Computed values

V3TiRh2 in P4mm by optB88-vdW -> mean atomic volume 14.0 Å³/atom
B2 MnZn in No. 221 by HISS -> mean atomic volume 15.7 Å³/atom; vs experiment: volume = 14.47 Å³/atom (diffraction)
Sc3InO in Pm-3m by DFT (PBEsol) -> mean atomic volume 17.0 Å³/atom
TaRhNiAu in I-4m2 by HSE12s -> mean atomic volume 14.4 Å³/atom
CdZn₂S₃ in No. 9 by BEEF-vdW -> mean atomic volume 22.3 Å³/atom
SrCu₄As₂ in No. 166 by DFT (PBEsol) -> mean atomic volume 16.4 Å³/atom; vs experiment: volume = 17.08 Å³/atom (diffraction)
ordered MgS₀.₅Se₀.₂₅Te₀.₂₅ in No. 160 by vdW-DF3-opt2 -> mean atomic volume 26.1 Å³/atom
CsWBr₆ in No. 166, +1.5% biaxial strain parallel to (0001) by DFT (r2SCAN) -> mean atomic volume 35.8 Å³/atom